Computed values

## Sc2MgO4 in Fd-3m, no. 227
HSE06 results
calculated band gap: 5.75 eV

## Sn4ZnPb11Te16 in Cm, no. 8
HSEsol results
calculated band gap: 0.27 eV

## Ba7SnNb16O48 in Fmm2
r2SCANh results
calculated band gap: 2.76 eV

## Cs12Pb11SnBr24Cl12 in C2/m
HSEsol results
calculated band gap: 3.37 eV

## CuC6N5H4 in P-1, no. 2
HSE06 results
calculated band gap: 3.05 eV

## SmAsTe in Pnma
HSE06+D3 results
remark: 4f levels left out
calculated band gap: 0.42 eV

## LiMg14AlO16 in P4/mmm
HSE06 results
calculated band gap: 6.71 eV

## Sn7Ge16MoO48 in P1, no. 1
HSE06 results
calculated band gap: 2.08 eV

## Bi2GeTe4 in R-3m, no. 166
HSE06 results
calculated band gap: 1.18 eV
measured: band gap = 0.18 eV

## Zn5Te4S in I-4, no. 82
HSE06 results
calculated band gap: 2.36 eV

## H12O4HfOsF12 in P-1, no. 2
HSE06 results
calculated band gap: 2.46 eV

## AgAlSiSe4 in I-4
r2SCAN+rVV10 results
calculated band gap: 2.56 eV

## α-VNaO3
DD-RSH-CAM results
calculated band gap: 7.15 eV
measured: band gap = 3.1 eV (powder, 295 K, diffuse reflectance)

## ZrMoO4 in C2/m
HSE06 results
calculated band gap: 0.67 eV

## Cu2PbTe3 in Imm2, no. 44
r2SCANh results
calculated band gap: 0.00 eV

## Cd8Te7S in F-43m
HSE06 results
calculated band gap: 1.26 eV